Calculated properties

Formula, Symmetry, Case, Method, Remark, Result, observed
AlTaO4, P2/c, -, r²SCAN, -, shear modulus 112 GPa; Young's modulus 289 GPa, -
NiO6RuSb, "P4_2nm, no. 102", -, r²SCAN+U, -, formation energy -1.38 eV/atom, -
AuCrS2, "R-3m, no. 166", -, GGA-PBE, -, volume 19.2 Å³/atom, AuCrS2 (R3m): volume 18.78 Å³/atom (diffraction)
AgLuS2, "R-3m, no. 166", -, r²SCAN, -, formation energy -1.48 eV/atom, -
Ag5Cl12Ni, "P-1, no. 2", -, r²SCAN+U, -, largest atomic moment 1.69 μB; magnetisation 0.00 T; lead of parallel spins over the best other order -1 meV per magnetic atom, -
InNaSe2, "I4/mcm, no. 140", element: Na, "PBEsol, harmonic", -, "lowest optical phonon at Γ (negative if imaginary) by PBEsol 54 cm⁻¹; highest phonon at Γ without the LO shift by PBEsol 235 cm⁻¹; lowest phonon among the waves that double the cell (negative if imaginary) by PBEsol 33 cm⁻¹; most imaginary phonon (negative, or 0 if there is none) by PBEsol 0 cm⁻¹; top of the phonon spectrum by PBEsol 238 cm⁻¹; mean phonon frequency by PBEsol 117 cm⁻¹", -
Ac2AsHO2, "Cm, no. 8", -, r²SCAN, -, theoretical band gap 1.27 eV, -
Ba2CdSb2, "Cmc2_1, no. 36", -, GGA-PBE, -, formation energy -0.90 eV/atom, -
CLi2N2, "P4_2/mnm, no. 136", -, r²SCAN, -, shear modulus 26 GPa; Young's modulus 65 GPa, -
Cs2AgBiBr6, Fm-3m, -, DD-r²SCANH with spin-orbit coupling, -, excess of the least direct gap over the band gap by DD-r2SCANH 0.59 eV, -
GaGd3S6, "P2_1/c, no. 14", -, GGA-PBE, -, formation energy -1.65 eV/atom, -
α-quartz GeO2, -, -, r²SCAN+rVV10, -, net magnetic moment 0.00 μB/atom, -
NiSeSi, "Pca2_1, no. 29", -, HSE, -, theoretical least direct gap 0.85 eV, -
F4FeK, "I4_1/a, no. 88", -, r²SCAN+U, -, density 3.01 g/cm³; energy above competing phases 78 meV/atom, -
H2O4U, "P2_1/c, no. 14", -, r²SCAN+rVV10, -, density 5.75 g/cm³; energy above competing phases 13 meV/atom; cohesive energy 5.46 eV/atom, "H2O4U (β, Pbca): density 5.73 g/cm³"
CrMnO6W, "Pc, no. 7", -, r²SCAN+U, -, net magnetic moment 0.00 μB/atom, -
A-type O3Sc2, -, -, HSE, -, formation energy -3.59 eV/atom, O3Sc2 (Ia-3): formation enthalpy -1906.7 kJ/mol (298 K)
BaRu3Sn6, "Cmcm, no. 63", -, r²SCAN, -, density 8.00 g/cm³; energy above competing phases -4 meV/atom; cohesive energy 4.36 eV/atom; states at Fermi level 0.41 per eV per atom, -
HKO4Te, "C2/c, no. 15", -, r²SCAN, -, volume 13.8 Å³/atom, -
Hf9Os8Pd2, "I4/mmm, no. 139", -, GGA-PBE, -, formation energy -0.67 eV/atom, -
GaI6Y, "R3, no. 146", -, r²SCAN+rVV10, -, net magnetic moment 0.00 μB/atom, -
Mn2Rb2S4Zn, "P4_2/nnm, no. 134", -, r²SCAN, -, theoretical least direct gap 2.72 eV, -
GdNdO3, "Cmc2_1, no. 36", -, HSE, 4f levels left out, theoretical least direct gap 4.45 eV, -
BaPdO2, P4/mmm, -, r²SCAN, -, formation energy -1.76 eV/atom, -
RhSb, Pnma, -, r²SCAN, -, volume 18.6 Å³/atom, volume 18.23 Å³/atom (diffraction)
BiNaO6Ti2, "R-3, no. 148", -, r²SCAN+rVV10, -, density 5.33 g/cm³; energy above competing phases 54 meV/atom; cohesive energy 5.72 eV/atom, "Na0.5Bi0.5TiO3 (alloy, rhombohedral perovskite, R3c): density 6.01 g/cm³ (ceramic, X-ray density, powder XRD Rietveld)"
Ba2MoO6Sr, "C2/m, no. 12", -, TASK, -, theoretical excess of the least direct gap over the band gap in TASK 0.13 eV, -
BiBrTe, "Pnma, no. 62", -, r²SCAN+D4, -, density 6.75 g/cm³; energy above competing phases 32 meV/atom, BiBrTe (P3m1): density 6.65 g/cm³
TiCo2Be, Fm-3m, -, GGA-PBE, -, density 6.66 g/cm³; energy above competing phases -79 meV/atom; cohesive energy 5.19 eV/atom; states at Fermi level 0.13 per eV per atom, -
MoS2, "P6_3/mmc, no. 194", -, GGA-PBE, -, volume 22.1 Å³/atom, MoS2 (R3m): volume 17.68 Å³/atom (diffraction)
Na2HfS3, C2/m, -, G₀W₀@r²SCAN, -, "theoretical excess of the least direct gap over the band gap by G0W0, before the exciton 0.14 eV", -
CeCrO6Os, "P312, no. 149", -, r²SCAN with spin-orbit coupling in second variation, -, orbital moment of the most magnetic atom in r2SCAN -0.032 μB, -